We ran r2SCAN on a neutral V_{Zr} center (next to 2 C and 4 N) in C1 N3 Zr4 in Pm-3m, #221 (32 atoms/cell) and found that its density of electronic states g(E) within roughly 0.4 eV on either side of the Fermi level is 0.242 states/eV per atom.

When a Se_{S} center (site 1 of 2) in 4H-SnS2 (1 of 16 replaced) is calculated with PBE+D3(BJ), the unit cell dimension a is 3.676 angstrom, the length of lattice vector c is 11.69 angstrom, the ⟨d⟩ from the doped site to its 3 NNs is 2.689 angstrom and the ΔV_atom/V_atom is 1.008 %.

When wolframite InNbO4(001) (thickness t = 7.7 Å) is calculated with PBEsol, the E_vac − E_CBM is 4.0 eV.

When Ag1 Cu1 Ni1 Sn1 in F-43m, #216 is calculated with PBEsol, the density of electronic states g(E) within roughly 0.4 eV on either side of the Fermi level is 0.400 states/eV per atom.

When a sheet of Cu1 O2 Sn1 in P4mm, #99 (1L) is calculated with PBE+D3 (remark: doubtful), the density of electronic states g(E) within roughly 0.2 eV on either side of the Fermi level is 0.243 states/eV per atom.

When a neutral V_{Se} center (site 2 of 4) in Pt1 Se8 Sn3 in P-3m1, #164 (36 atoms/cell) is calculated with rev-vdW-DF2 (remark: doubtful), the net spin magnetisation per cell is 0.289 μB and the maximum local spin moment is 0.024 μB.

We ran PBE on Al1 B1 N1 P1(11-20) in P3m1, #156 (thickness t = 4.8 Å) and found that its ionization potential is 5.4 eV.

When a neutral V_{Sn} center in D019 Ni3Sn (24-atom host supercell, Ni-rich regime) is calculated with PET-OMat-S (machine-learned potential), the ΔE_f is 2.4 eV.

When MgCd2Zn2HgO6 in Cm is calculated with PBEsol, the alloy formation enthalpy from the Cm parent compounds MgCd2Zn3O6 and MgCd2Hg3O6 is 1.459 meV/atom.

When a neutral B vacancy in AlB2-type NbB2 in P6/mmm (24-atom cell, Nb-rich) is calculated with SCAN (remark: doubtful: it includes the strain energy of another functional's geometry), the ΔE_f is -0.7 eV.

When As1 B3 N2 in Imm2, #44 is calculated with LDA (remark: doubtful: the gap is so narrow that the bands may be crossed or inverted), the theoretical band gap is 0.0 eV.

When a sheet of MoSSe in P-3m1 (5 layers) is calculated with HSE06@PBE, the theoretical minimum direct band gap is 2.215 eV.

When Ba1 S2 in C2/c, #15 is calculated with PBE0, the theoretical band gap is 3.3 eV. Experimentally, Ba1 S2 (C2/c) has a band gap of 2.72 eV (nanostructure, diffuse reflectance).

We ran LDA on Ge1 Si1 W1 in P4/nmm, #129 and found that its density of electronic states g(E) within roughly 0.4 eV on either side of the Fermi level is 0.211 states/eV per atom.

When ordered Sc2Se0.5Te2.5 in Cm, #8 is calculated with rVV10, the unit cell dimension a is 14.92 angstrom, the lattice constant b is 3.902 angstrom, the length of lattice vector c is 10.19 angstrom, the crystallographic density D_x is 5.067 g/cm3, the mean nearest-neighbour (NN) spacing is 2.824 angstrom and the β (conventional cell) is 97.85 °.

We ran PET-OMat-S (machine-learned potential) on Ge1 Ru1 in Pm-3m, #221 and found that its cell volume per atom is 14 Å^3/atom.

When O6 Pb1 Sn1 Ti1 Zr1 in R3m, #160 is calculated with revPBE+U, the orientationally averaged effective hole mass (harmonic average) is 0.892 m0, the VRH shear modulus G is 27.53 GPa, the VRH Young's modulus is 75.59 GPa, the elastic stiffness constant C11 is 202.1 GPa, the elastic stiffness constant C12 is 87.43 GPa and the elastic stiffness constant C13 is 44.37 GPa.

We ran PBE on RuIr in P4/mmm and found that its unit cell dimension a is 2.710 angstrom and its length of lattice vector c is 3.846 angstrom.

When Ni3 Pd1 Si4 in Pm, #6 is calculated with MACE-MPA-0 (machine-learned potential), the VRH shear modulus G is 69.70 GPa, the VRH Young's modulus is 182.4 GPa and the Poisson's ratio from the Hill-averaged bulk and shear moduli is 0.308.

When K4 Mn1 Te4 Zn1 in I222, #23 is calculated with PET-OMat-S (machine-learned potential), the bulk elastic modulus is 17 GPa.

When Ga1 Ge2 Sc1 Te5 in P3m1, #156 is calculated with rVV10, the density of electronic states g(E) within roughly 0.4 eV on either side of the Fermi level is 0.383 states/eV per atom.

We ran PBEsol on ordered Zr0.5Ti0.5O2(100) in C2/m, #12 (thickness t = 12.1 Å) and found that its mean nearest-neighbour (NN) spacing is 1.913 angstrom, its extent of the slab's atomic coordinates along the surface normal is 10.58 angstrom and its smallest interatomic separation is 1.801 angstrom.

When the (001) surface of PdSi in P213 (4.8 Å film) is calculated with r2SCAN, the work function is 4.7 eV.

We ran r2SCAN on Cr1 N2 W1 in R3, #146 and found that its cell volume per atom is 9 Å^3/atom.

We ran PBEsol on an Al_{Mg} center in Mg1 N2 Zr1 in R-3m, #166 (1 of 7 replaced) and found that its ΔE_sub is 0.2 eV.

We ran PBEsol on a C_{N} center in ordered Ga0.25Al0.75N in P-43m, #215 (dopant: C, 6.25%) and found that its unit cell dimension a is 4.422 angstrom, its ⟨d⟩ from the doped site to its 4 NNs is 1.957 angstrom and its ΔV_atom/V_atom is 1.078 %.

When a neutral N_{C} center in C1 N1 Nb1 Ti1 in P4/mmm, #123 (32-atom cell, μ_i = μ_i(pure element)) is calculated with r2SCAN (remark: doubtful), the ΔE_f is -1.3 eV.

We ran PBEsol on ordered Ge0.75Si0.25(10-11) in R-3m, #166 (10.3 Å film with H-terminated surfaces) and found that its ionization potential is 4.5 eV.

We ran LDA on a sheet of S4 Se4 Si1 Sn3 and found that its electron effective mass is 0.32 m0.

We ran LDA on a neutral Be vacancy in MgBe2As2 in P-3m1 (45-atom cell, from the pure elements) and found that its ΔE_f is 1.1 eV.

We ran BLYP on Ag1 Au1 In1 in R3m, #160 and found that its density of electronic states g(E) within roughly 0.2 eV on either side of the Fermi level is 0.325 states/eV per atom and its Fermi-surface average of v_F is 9.900 10⁵ m/s.

We ran PBEsol on Fe1 Pd1 in R-3m, #166 and found that its density of electronic states g(E) within roughly 0.2 eV on either side of the Fermi level is 0.842 states/eV per atom, its Fermi-surface average of v_F is 3.915 10⁵ m/s, its spin polarisation near the Fermi level is -66.69 % and its maximum local spin moment is 2.901 μB. Experiment gives Fe1 Pd1 (P4/mmm) an ordered moment of 2.9 μB (for Fe, neutron diffraction).